DFT results

Experiment gives unstrained KNbO3 (P4mm) a volume of 12.98 Å³/atom (diffraction). Within WC, rhombohedral potassium metaniobate [R3m, no. 160] (-4.5% (11-20) biaxial strain) is found to have a volume of 12.1 Å³ per atom.

Mn2HfSb2 [I4/mmm, no. 139] was studied in rSCAN, where its volume equals 20.1 Å³ per atom.

Within r²SCAN, In2Cu2AgAu [P3m1, no. 156] is found to have a volume of 16.9 Å³ per atom.

Within SCAN, PtBaK2O4 [I-4m2, no. 119] (+2% (001) biaxial strain) is found to have a volume of 17.6 Å³ per atom.

In experiments on unstrained Mg2PN3 (Cmc21), the volume is 10.87 Å³/atom (diffraction). Within PET-OMAD-S (machine-learned potential), Mg2PN3 [Cmc21] (+1.2% uniaxial strain along [010]) is found to have a volume of 10.9 Å³ per atom.

Ag2Rh4Sc2B [I4/mmm, no. 139] was studied in PBEsol, where its volume equals 14.5 Å³ per atom.

elpasolite GaKCs2F6 was studied in PBEsol, where its volume equals 18.1 Å³ per atom.

In experiments on InBi (P4/nmm), the volume is 29.88 Å³/atom (diffraction). InBi [Fm-3m] was studied in MS0, where its volume equals 29.9 Å³ per atom.

RuRbS2 [C2/c, no. 15] was studied in r²SCAN, where its volume equals 26.2 Å³ per atom.

Within r²SCAN, Ni2IrTiGe2 [P4mm, no. 99] is found to have a volume of 13.5 Å³ per atom.

Within PET-OMat-S (machine-learned potential), CdHgZn2Te4 [Cm] (+0.5% biaxial strain in the (001) plane) is found to have a volume of 33.2 Å³ per atom.

Within r²SCAN, SnIn5Ru6 [Cmmm, no. 65] (-1% (001) biaxial strain) is found to have a volume of 16.3 Å³ per atom.

Fe2MnSi3 [Cmmm, no. 65] was studied in r²SCAN, where its volume equals 13.2 Å³ per atom.

Within PBEsol, TcCs3O4 [I-42m, no. 121] is found to have a volume of 23.5 Å³ per atom.

NbTiCrN3 [P3m1, no. 156] was studied in PBEsol, where its volume equals 9.4 Å³ per atom.

Experiment gives C18H16S2 (P21/c) at ambient pressure a volume of 10.58 Å³/atom (300 K, diffraction). C18H16S2 [P2_1/c, no. 14] (at 3 GPa) was studied in rVV10 (remark: doubtful: the cell isn't fully relaxed), where its volume equals 8.5 Å³ per atom.

Within HSE06, Ag8Ni [I4/mmm] (-1.5% biaxial strain in the (001) plane) is found to have a volume of 16.8 Å³ per atom.

Ga2ZnCuRh4 [P4/mmm, no. 123] (ordered, space group P4/mmm, 67% unlike pairs) was studied in r²SCAN, where its volume equals 13.3 Å³ per atom.

When C4H4N2O3 (P-1) at ambient pressure is measured, the volume is 9.08 Å³/atom (150 K, diffraction). C4H4N2O3 [P-1] (at 1.5 GPa) was studied in r2SCAN+D4, where its volume equals 8.2 Å³ per atom.

Ga3Zn3Ag2 [R32, no. 155] was studied in r²SCAN, where its volume equals 16.1 Å³ per atom.

InMn5 [Cmmm, no. 65] (uniaxial [010] strain of -2%) was studied in r²SCAN (remark: doubtful: it relaxed to a cell whose proportions differ from the given one's by over 8%), where its volume equals 16.1 Å³ per atom.

In experiments on YS (Fm-3m), the volume is 20.65 Å³/atom (diffraction). Within vdW-DF3-opt1, B1 yttrium monosulphide is found to have a volume of 20.6 Å³ per atom.

Within r²SCAN, Ca2CdPBi [Cmc2_1, no. 36] (uniaxial [100] strain of -2.25%) is found to have a volume of 26.9 Å³ per atom.

Within optB88-vdW, AgPd5 [C2/m, no. 12] (+2% (001) biaxial strain) is found to have a volume of 16.2 Å³ per atom.

Within PBEsol, Eu2STe [P4/mmm, no. 123] (uniaxial [100] strain of +1%) is found to have a volume of 28.3 Å³ per atom.

Ce2GeBr2 [P-3m1, no. 164] was studied in r2SCAN+D3(BJ), where its volume equals 31.2 Å³ per atom.

Al5NiRu4 [C2/m, no. 12] (uniaxial [010] strain of +3%) was studied in r²SCAN, where its volume equals 13.2 Å³ per atom.

PtVTi2 [Ama2, no. 40] was studied in MACE-MPA-0 (machine-learned potential), where its volume equals 15.3 Å³ per atom.

C10H10Cl2N2Pd [C2/m] was studied in r2SCAN+rVV10, where its volume equals 11.3 Å³ per atom.

C6H2B2Cl2Se4 [P-1, no. 2] (-1% (001) biaxial strain) was studied in r2SCAN+D3(BJ), where its volume equals 19.0 Å³ per atom.

GaInSSe [P6_3mc, no. 186] was studied in MACE-MPA-0+D3(BJ) (machine-learned potential), where its volume equals 26.1 Å³ per atom.

Ta3Ru4Zn [R-3m] was studied in PET-OMat-S (machine-learned potential), where its volume equals 15.4 Å³ per atom.